DFT results

Formula & Symmetry & Case & Theory & Remark & Calculated widest gap near the Fermi level [eV] & Calculated gap between filled and empty levels [eV] & measured \\
\hline
Cr3GaTiSe8 & R3m & neutral Ga interstitial, 26-atom cell & B3LYP & doubtful & 0.298 & 0.298 & - \\
MgNi$_4$O$_8$ & R-3m & - & SCAN & not the ground state & 0.308 & 0.308 & - \\
CdZn$_3$Se$_4$ & P-4m2 & - & hybrid DFT (HSE06) & - & 2.042 & 2.042 & CdZn3Se4 (alloy, F-43m): band gap = 2.46 eV (film, 15 K, photoluminescence) \\
normal spinel magnesium aluminium oxide & - & - & TASK & - & 7.905 & 7.905 & - \\